compound & space group & theory & result & lab value \\
\hline
orthorhombic Pd5Hg3 & No. 65 & DFT (r2SCAN) & degree of elongation of the equilibrium particle shape 1.03; flatness of the Wulff construction 1.03; Wulff-shape surface energy Σγ_hkl A_hkl/ΣA_hkl 1.096 J m-2; 5 nm particle formation energy -0.065 eV/atom; Wadell sphericity of the Wulff polyhedron 0.93 & - \\
tetragonal BaCu2Se2 & No. 139 & DFT (r2SCAN) & volume 21 A^3/atom & volume = 21.52 Å³/atom (diffraction) \\